Calculated properties

RPBE predicts that Ti₂HfCN₂ (space group No. 156) (biaxially strained by +1.2% in the (0001) plane) has an average volume per atom of 10.9 Å^3/atom. PET-MAD-S 1.6 (machine-learned potential) predicts that Cs4InNbBr12 (space group R-3m) has an average volume per atom of 35.9 Å^3/atom. PBE+D3(BJ) gives In2SeS (space group R3m) a directionally averaged hole effective mass (harmonic mean) of 0.162 m_e. SevenNet-l3i5 (machine-learned potential) gives ZrCo₆Ge₃Si₃ (space group No. 187) (biaxially strained by +1% in the (0001) plane) an average volume per atom of 12.8 Å^3/atom. rVV10 gives In₂NI (space group No. 187) an average volume per atom of 29.0 Å^3/atom. MACE-MPA-0 (machine-learned potential) predicts that Al₂InGaSe₆ (space group No. 146) has a single-crystal elastic constant C44 of 16.55 GPa, a Poisson's ratio ν_H in the Hill approximation of 0.346, a polycrystalline longitudinal elastic wave velocity v_l of 4.184 km/s, an isotropic aggregate V_S of 2.030 km/s and a Θ_D (elastic) of 240.7 K. PET-OMat-S (machine-learned potential) predicts that Sr₂TiNbO₆ (space group No. 123) (biaxially strained by -2% in the (001) plane) has an average volume per atom of 12.7 Å^3/atom. vdW-DF-C09 gives Cu₂AgIn (space group No. 216) (constrained to the Li₂AgIn lattice) (remark: without LO-TO splitting) a highest Γ-point phonon frequency of 145 cm⁻¹. GGA-PBEsol gives Hf₃CN₂ (space group No. 10) (biaxially strained by +2% in the (100) plane) a mean density of states in a window of roughly ±0.4 eV centred on E_F of 0.261 states/eV per atom, a strain energy E_s of 16.27 meV atom⁻¹ and a direction-averaged in-plane stress σ_ip (positive for tension) of 10.92 GPa. GGA-PBEsol gives AuIn₄ (space group No. 12) (biaxially strained by +1% in the (100) plane) an average volume per atom of 24.0 Å^3/atom. RPBE+D3 gives GaAlNP (space group No. 26) (biaxially strained by +1.5% in the (001) plane) a strain energy E_s of 5.286 meV atom⁻¹ and a direction-averaged in-plane stress σ_ip (positive for tension) of 3.566 GPa. MACE-MPA-0 (machine-learned potential) gives ZrNbNO₃ (space group No. 4) (remark: without LO-TO splitting) a highest Γ-point phonon frequency of 710 cm⁻¹. Stillinger-Weber (force field) gives Hg₂Zn₃SeTe₄ (space group No. 44) (biaxially strained by +1.5% in the (001) plane) an average volume per atom of 29.6 Å^3/atom. r²SCAN gives Fe₂AlO₄ (space group No. 74) (remark: not the ground state) a mean density of states in a window of roughly ±0.4 eV centred on E_F of 0.341 states/eV per atom, a spin polarization near E_F of -99.97 % and a largest atomic spin magnetic moment of 3.970 μB. PET-OMat-S (machine-learned potential) gives SiSn (space group Fmmm) (-1.2% biaxial strain in the (010) plane) an average volume per atom of 28.8 Å^3/atom. PBE+D3(BJ) gives BiAlO₃ (space group No. 25) an average volume per atom of 12.3 Å^3/atom. PET-MAD-S 1.6+D3(BJ) (machine-learned potential) predicts that 2H-AgGaO₂ (space group No. 194) (biaxially strained by -3.6% in the (0001) plane) (remark: without LO-TO splitting) has a highest Γ-point phonon frequency of 708 cm⁻¹. Measurements on unstrained AgGaO2 (3-layer polytype, R-3m) find a highest zone-centre phonon of 674 cm⁻¹ (powder, Raman). GGA-PBE predicts that LiPSe2 (space group Cc) (on the lattice of LiAsSe2) (remark: doubtful) has a static dielectric constant ε_0 of 13.5. PET-OMAD-S (machine-learned potential) predicts that Ga₆P₅As (space group No. 156) ((0001) biaxial strain, ε_∥ = +2%, ε_⊥ = 0) has a strain energy E_s of 9.404 meV atom⁻¹ and a direction-averaged in-plane stress σ_ip (positive for tension) of 3.521 GPa. DFT-LDA predicts that AgBr (space group No. 216) ((001) biaxial strain, ε_∥ = +1.5%, ε_⊥ = 0) has an electron band mass of 0.19 m_e. When unstrained AgBr (Fm-3m) is measured, the electron mass is 0.215 m_e. GGA-PBEsol gives KEuHfNbO6 (space group P42/mmc) a largest atomic spin magnetic moment of 6.721 μB and a total-energy difference E − E(ordered F4̄3m) of 5.628 meV atom⁻¹. GGA-PBEsol gives LaPb₂TaO₆ (space group No. 12) (biaxially strained by -3% in the (001) plane) a maximum first-shell O–neighbour separation r_max of 2.005 Å and a strain perpendicular to the (001) plane of 4.091 %. GGA-PBE gives IrPt₂NiSi₄ (space group No. 6) (biaxially strained by +0.75% in the (100) plane) a unit cell dimension a of 5.409 Å, a lattice constant b of 3.563 Å, a c of 6.038 Å, a crystal density of 10.75 g/cc, an average nearest-neighbor distance of 2.402 Å and a shortest Si nearest-neighbour distance of 2.371 Å. r²SCAN predicts that Co (space group Im-3m) has a mean density of states in a window of roughly ±0.2 eV centred on E_F of 0.966 states/eV per atom, an average Fermi velocity of 4.868 10⁵ m/s, a spin polarization near E_F of -72.67 %, a largest atomic spin magnetic moment of 1.995 μB and a total energy relative to the hexagonal close-packed (A3) phase of -28.64 meV atom⁻¹. When Co (Im-3m) is measured, the ordered moment is 1.7 μB (film, for Co).